{"formula": "WNbS4", "sg": "P-6m2", "xc": "r2SCAN+D3(BJ)", "theoretical VBM–CBM gap [eV]": 0.00}
{"formula": "AgBiSCl2", "sg": "#63", "xc": "DFT (LDA)", "theoretical VBM–CBM gap [eV]": 0.94}
{"formula": "Ba2TiPbO6", "sg": "#225", "xc": "DFT-HSE06", "theoretical VBM–CBM gap [eV]": 2.95}
{"formula": "Y2GeSnO7", "sg": "#8", "case": "-1.5% equibiaxial strain in (010)", "xc": "LAK", "theoretical VBM–CBM gap [eV]": 4.08}
{"formula": "Sn2Bi2Te5", "sg": "#8", "xc": "HSE03", "theoretical VBM–CBM gap [eV]": 0.00}
{"formula": "LuAgZnP2", "sg": "#156", "case": "+2% [0001] uniaxial strain", "xc": "GW (G₀W₀@PBE)", "remark": "doubtful", "theoretical VBM–CBM gap [eV]": 0.78}
{"formula": "ReAg2Cl6", "sg": "#148", "xc": "HSE06@PBE", "theoretical VBM–CBM gap [eV]": 2.29}
{"formula": "ZrHfSi2", "sg": "P21/m", "xc": "BLYP", "theoretical VBM–CBM gap [eV]": 0.00}
{"formula": "spinel ferrous orthotitanate", "sg": "#227", "xc": "DFT (LDA)", "theoretical VBM–CBM gap [eV]": 0.00, "experiment": "band gap = 2.2 eV"}
{"formula": "Ge2SbAsTe5", "sg": "#156", "xc": "DFT (LDA)", "theoretical VBM–CBM gap [eV]": 0.15}
{"formula": "cristobalite-like germanium(IV) selenide", "sg": "#122", "case": "-1.6% [100] uniaxial strain", "xc": "DFT-HSE06", "theoretical VBM–CBM gap [eV]": 2.10, "experiment": "unstrained GeSe2 (amorphous): optical gap = 2.18 eV (298 K, Tauc gap)"}
{"formula": "Co2PBr", "sg": "P-6m2", "case": "-1.5% biaxial strain in the (0001) plane, other dimensions held", "xc": "DFT-PBE", "theoretical VBM–CBM gap [eV]": 0.00}
{"formula": "HgZnS2", "sg": "#156", "xc": "DFT-PBE", "theoretical VBM–CBM gap [eV]": 0.55}
{"formula": "HfSnO4", "sg": "#115", "xc": "GW (G₀W₀@PBE)", "theoretical VBM–CBM gap [eV]": 3.18}
{"formula": "CaHBr", "sg": "P4/nmm", "case": "+2% biaxial strain in the (001) plane, other dimensions held", "xc": "DFT-HSE06", "theoretical VBM–CBM gap [eV]": 5.02}
{"formula": "Mg3Cd3Sb4", "sg": "#111", "case": "at p = 6 GPa", "xc": "DFT-PBEsol", "theoretical VBM–CBM gap [eV]": 0.00}
{"formula": "YScGaN3", "sg": "#156", "case": "-3% equibiaxial strain in (0001)", "xc": "revPBE", "theoretical VBM–CBM gap [eV]": 0.78}
{"formula": "CrI2", "sg": "P21", "case": "+4.5% biaxial strain in the (010) plane, other dimensions held", "xc": "vdW-DF-C09", "theoretical VBM–CBM gap [eV]": 0.35}
{"formula": "HfTi3O8", "sg": "#12", "case": "strained +2.25% in shear between [100] and [010]", "xc": "GW (G₀W₀@PBE)", "remark": "doubtful: differences from other cells or methods may come from unequal k-meshes, smearings or other settings", "theoretical VBM–CBM gap [eV]": 3.33}
{"formula": "SmSbTe", "sg": "#129", "xc": "DFT-HSE06", "theoretical VBM–CBM gap [eV]": 0.00}
{"formula": "Ga2PAs", "sg": "#115", "case": "strained +0.75% in shear between [110] and [001]", "xc": "PBE0@PBE", "theoretical VBM–CBM gap [eV]": 2.27, "experiment": "unstrained GaP0.5As0.5 (alloy, F-43m): band gap = 2.05 eV"}
{"formula": "cubic double perovskite Sr2ZnMoO6", "case": "under uniaxial strain of +2% in the [001] direction, other dimensions fixed", "xc": "HSE03", "theoretical VBM–CBM gap [eV]": 3.17, "experiment": "unstrained Sr2ZnMoO6 (I4/m): band gap = 2.7 eV (powder, diffuse reflectance)"}
{"formula": "InGaO3", "sg": "#8", "xc": "TASK", "theoretical VBM–CBM gap [eV]": 2.47, "experiment": "InGaO3 (β-Ga2O3 type, C2/m): band gap = 3.3 eV (approximate)"}
{"formula": "Ga2AlPAs2", "sg": "#119", "case": "+2% equibiaxial strain in (001)", "xc": "GW (G₀W₀@PBEsol)", "theoretical VBM–CBM gap [eV]": 1.53}
{"formula": "hexagonal La2O3", "sg": "P-3m1", "case": "+6.75% shear strain between [1-100] and [11-20]", "xc": "PBE0@PBE", "remark": "doubtful", "theoretical VBM–CBM gap [eV]": 6.33, "experiment": "unstrained La2O3 (P-3m1): band gap = 5.5 eV (optical edge)"}
{"formula": "Pt2S3Se", "sg": "#156", "xc": "HSE06@PBE", "theoretical VBM–CBM gap [eV]": 0.75}
{"formula": "Y3Sc4N7", "sg": "C2/m", "case": "-3.6% biaxial strain in the (001) plane", "xc": "DFT-PBE", "theoretical VBM–CBM gap [eV]": 0.00}
{"formula": "aluminium nitride (AlN)", "sg": "#194", "case": "starting prototype: NiAs", "xc": "DFT (LDA)", "theoretical VBM–CBM gap [eV]": 4.64, "experiment": "AlN (wurtzite, P63mc): band gap = 6.2 eV (298 K)"}
{"formula": "Cd5S3Se2", "sg": "R3m", "xc": "DFT-PBEsol", "theoretical VBM–CBM gap [eV]": 0.57}
{"formula": "InGa3O6", "sg": "Cm", "xc": "HSE06@PBE", "theoretical VBM–CBM gap [eV]": 2.89, "experiment": "(In0.25Ga0.75)2O3 (alloy): band gap = 4.55 eV (PLD film)"}
{"formula": "CdI2-type hafnium(IV) sulfide", "case": "-2% equibiaxial strain in (0001)", "xc": "PBE+D3(BJ)", "theoretical VBM–CBM gap [eV]": 0.71, "experiment": "unstrained HfS2 (1T octahedral layered, P-3m1): band gap = 1.96 eV"}
{"formula": "SnMgO2", "case": "2D form, both in-plane lattice constants changed by -1%", "xc": "HSE06@PBE", "theoretical VBM–CBM gap [eV]": 2.96}